Calculated properties

monoclinic MnPS3 (manganese phosphorus trisulfide) (C2/m) by r2SCAN+D3 (remark: D3 may have made this false) → Mn spin moment 4.33 μ_B; vs experiment: ordered moment = 4.43 μB (monoclinic layered, antiferromagnetic, for Mn, neutron powder diffraction)
Cs2TlAgBr6 (Fm-3m) by r²SCAN → average volume per atom 34.7 Å^3/atom
orthorhombic CaTaO2N (calcium tantalum oxynitride) (Pmc2_1), at the r²SCAN equilibrium geometry by HSE06 → computed band gap 2.66 eV; vs experiment: CaTaO2N (perovskite, Pnma): optical gap = 2.4 eV (powder, 298 K, diffuse reflectance onset)
RbOs2O6 (Fd-3m) by AM05 → net spin moment 0.00 Bohr magnetons per atom
rhombohedral bismuth(III) selenide by r2SCAN-L → average volume per atom 30.3 Å^3/atom; vs experiment: volume = 28.38 Å³/atom (diffraction)
CrLiGe2O6 pyroxene by r2SCANh → average volume per atom 10.8 Å^3/atom; vs experiment: volume = 10.79 Å³/atom (295 K, diffraction)
orthorhombic ordered GaSn0.5Ge0.5S3 (Fdd2), after r2SCAN+rVV10 structural relaxation by G0W0 from PBE → computed lowest direct bandgap 2.37 eV
xenotime yttrium phosphate (I4_1/amd) by r²SCAN → highest zone-center phonon frequency with LO-TO splitting 1181 cm-1
cubic UN (uranium nitride) (Fm-3m) by HSEsol → heat of formation -1.66 eV/atom; vs experiment: formation enthalpy = -294.6 kJ/mol (298 K)
tetragonal diiron boride by r2SCAN0 → heat of formation -0.14 eV/atom; vs experiment: formation enthalpy = -71 kJ/mol
hcp Re (P63/mmc) by r2SCAN+D4 → average volume per atom 14.6 Å^3/atom; vs experiment: volume = 14.71 Å³/atom (diffraction)
brownmillerite Co2Sr2O5 (Ima2) by HSE06+D3 → isotropic shear modulus 56.8 GPa, polycrystalline elastic modulus E 148 GPa, Poisson's ratio of a randomly oriented polycrystal 0.299, second-order elastic constant C11 188 GPa, second-order elastic constant C12 101 GPa, second-order elastic constant C13 83.0 GPa
rutile manganese(II) fluoride by r2SCAN+U, with HSE06's ε∞ (remark: the highest polar mode's) → zone-centre transverse optical phonon frequency 360 cm-1
ScCu2 (I4/mmm) by HSEsol → unit-cell edge length a 3.260 Å, lattice constant c 8.296 Å
1T-vanadium diselenide by PBE → V spin moment 0.58 μ_B
half-Heusler SnPdHf by RPBE → heat of formation -0.67 eV/atom
antifluorite magnesium stannide by HSE06 → computed band gap 0.20 eV; vs experiment: band gap = 0.21 eV (antifluorite, 298 K)
chalcopyrite cadmium germanium arsenide by r²SCAN → heat of formation -0.15 eV/atom; vs experiment: formation enthalpy = -64.8 kJ/mol, or -0.168 eV/atom
olivine-type lithium nickel phosphate by rev-vdW-DF2 (remark: in its own antiferromagnetic order) → net spin moment 0.00 Bohr magnetons per atom
β-MgMoO4 (C2/m) by AM05 → unit-cell edge length a 10.335 Å, b-axis length 9.344 Å, lattice constant c 7.059 Å, interaxial angle β 106.67 degrees
B2 IrAl (Pm-3m) by LDA → average volume per atom 13.1 Å^3/atom
cementite (iron carbide) by r2SCAN+rVV10 → average volume per atom 9.5 Å^3/atom; vs experiment: volume = 9.69 Å³/atom (260 K, diffraction)
WCl4 (C2/m) by BLYP → unit-cell edge length a 19.607 Å, b-axis length 6.638 Å, lattice constant c 13.185 Å, interaxial angle β 132.15 degrees; vs experiment: a = 11.782, b = 6.475, c = 8.062 Å (single crystal, single-crystal X-ray diffraction, on the paper's own axes)
cubic ZrO2 (Fm-3m) by vdW-DF-cx → heat of formation -3.54 eV/atom; vs experiment: ZrO2 (monoclinic, P21/c): formation enthalpy = -263.1 kcal/mol (298 K)